Simulation summary

At the HSE06 level, K3SbO4 (P-43n, No. 218) shows a mean atomic volume of 20.9 Å³ per atom. According to HSE06, Y3Ru2Zn4 (C2/m) (+1% biaxial strain in the (001) plane) has a mean atomic volume of 19.8 Å³ per atom. At the HSE06 level, Heusler MnCo2Sb shows a mean atomic volume of 13.4 Å³ per atom. At the BEEF-vdW level, Si4CSn3 (Cm) (at 1.5 GPa) shows a mean atomic volume of 22.0 Å³ per atom. According to ADP (force field), Nb (Im-3m) (-3% uniaxial strain along [001]) has a mean atomic volume of 17.5 Å³ per atom. Measurements on unstrained Nb (Im-3m) find a volume of 17.98 Å³/atom (diffraction). At the PBEsol level, RuCrSb2 (Pmc2_1, No. 26) (parallel (FM) spin order) shows a mean atomic volume of 18.4 Å³ per atom. According to HSE06, ordered Rb1.5KLi0.5Sb (R-3m, No. 166) has a mean atomic volume of 40.1 Å³ per atom. According to PET-OMat-S (machine-learned potential), RuRh (Pmma) has a mean atomic volume of 13.9 Å³ per atom. According to PBEsol, Si4NbC3N2 (R-3m, No. 166) has a mean atomic volume of 8.9 Å³ per atom. According to PBEsol, ZnSc2HfO6 (P-6m2, No. 187) has a mean atomic volume of 12.0 Å³ per atom. According to r²SCAN+rVV10, Ge2H6Zn (P21/c) has a mean atomic volume of 13.2 Å³ per atom. According to PET-OMat-S (machine-learned potential), W5Al2C3 (R-3m, No. 166) has a mean atomic volume of 12.9 Å³ per atom.